compound & symmetry & experiment & method & result \\
\hline
orthorhombic ReEuB$_4$ & Cmmm, orthorhombic & - & the Hubbard-I limit (on PBEsol, with multiplets scaled to measurement) & valence of the f ion in the Hubbard-I limit 3; VB → f electron transfer energy in the Hubbard-I limit 0.7 eV \\
monoclinic Cd$_2$VO$_7$P & P2$_1$, monoclinic & - & r2SCAN+U & net magnetic moment μ 0.00 μ_B/atom \\
monoclinic FeCs$_2$O$_3$ & C2/c, monoclinic & - & r2SCAN+U & largest site-resolved magnetic moment 3.16 μB; volume magnetization μ$_{0M}$ 0.00 T; energy of the lowest non-ferromagnetic order relative to the ferromagnetic state -56.6 meV per magnetic atom \\
trigonal CoNi$_2$Cl$_6$ & P$\bar{3}$1m, trigonal & - & GGA-PBE & heat of formation -0.65 eV atom⁻¹ \\
orthorhombic BiAgPo$_2$ & Pnma, orthorhombic & - & HSE & calculated band gap E$_g$ 0.13 eV \\
Co2SiO4 & Fd-3m & density = 5.174 g/cm³ (spinel, from X-ray cell) & r2SCAN+U & ρ$_{calc}$ 5.15 g/cm3; formation energy ΔE$_{cp}$ relative to the most competing phases 25 meV atom⁻¹ \\
monoclinic SnAl$_2$CdN$_4$ & Pc, monoclinic & - & r²SCAN & heat of formation -0.74 eV atom⁻¹ \\
cubic ordered Be$_3$As$_{1.5}$P$_{0.5}$ & Ia$\bar{3}$, cubic & - & r²SCAN & net magnetic moment μ 0.00 μ_B/atom \\
monoclinic LuSbO$_2$S & P2/c, monoclinic & - & GGA-PBE & net magnetic moment μ 0.00 μ_B/atom \\
rhombohedral ScZn$_3$RbS$_5$ & R3m, rhombohedral & - & HSEsol & calculated band gap E$_g$ 2.77 eV \\
LaTaO4 & Cmc21 & - & r2SCANh & calculated smallest direct band-gap energy E$_g$,dir 4.85 eV; ρ$_{calc}$ 7.80 g/cm3; formation energy ΔE$_{cp}$ relative to the most competing phases -53 meV atom⁻¹ \\
Ca2P2Se6 & R-3 & - & r2SCAN+rVV10 & ρ$_{calc}$ 3.82 g/cm3; formation energy ΔE$_{cp}$ relative to the most competing phases 48 meV atom⁻¹; E$_{coh}$ 3.79 eV atom⁻¹ \\
rhombohedral ZrCaS$_3$ & R3c, rhombohedral & - & r2SCAN+D3 & ρ$_{calc}$ 3.26 g/cm3; formation energy ΔE$_{cp}$ relative to the most competing phases 63 meV atom⁻¹ \\
cerussite (PbCO$_3$) & Pnma, orthorhombic & - & GGA-PBE & net magnetic moment μ 0.00 μ_B/atom \\
orthorhombic SnBa$_2$Te$_3$ & Imm2, orthorhombic & - & r2SCAN+rVV10 & net magnetic moment μ 0.00 μ_B/atom \\
hexagonal TaCsCl$_6$ & P6$_3$mc, hexagonal & - & r²SCAN & net magnetic moment μ 0.00 μ_B/atom \\
Rb2Li2PbO4 & C2/m & - & r²SCAN & net magnetic moment μ 0.00 μ_B/atom \\
rhombohedral TaFeMn$_2$O$_6$ & R3, rhombohedral & - & r²SCAN & largest site-resolved magnetic moment 4.03 μB; volume magnetization μ$_{0M}$ 0.52 T; energy of the lowest non-ferromagnetic order relative to the ferromagnetic state -197.2 meV per magnetic atom \\
monoclinic SbTeI & C2/m, monoclinic & - & HSE & calculated smallest direct band-gap energy E$_g$,dir 1.62 eV \\
Ca2CrRuO6 & P21/c & - & r2SCAN+rVV10 & V/N 10.9 Å³/atom \\
Ti6Al2H & P-3m1 & - & r²SCAN & V/N 14.8 Å³/atom \\
hexagonal Bi$_5$TiLa$_3$ & P6$_3$/mcm, hexagonal & - & r²SCAN & ρ$_{calc}$ 9.26 g/cm3; formation energy ΔE$_{cp}$ relative to the most competing phases -12 meV atom⁻¹; E$_{coh}$ 4.04 eV atom⁻¹; electronic density of states at the Fermi level N(E$_F$) 0.33 per eV per atom \\
tetragonal BiCaK & P4/nmm, tetragonal & - & vdW-DF-cx & heat of formation -0.73 eV atom⁻¹ \\
monoclinic FeVO$_4$·H$_2$O & C2/c, monoclinic & - & r2SCAN+U & net magnetic moment μ 0.00 μ_B/atom \\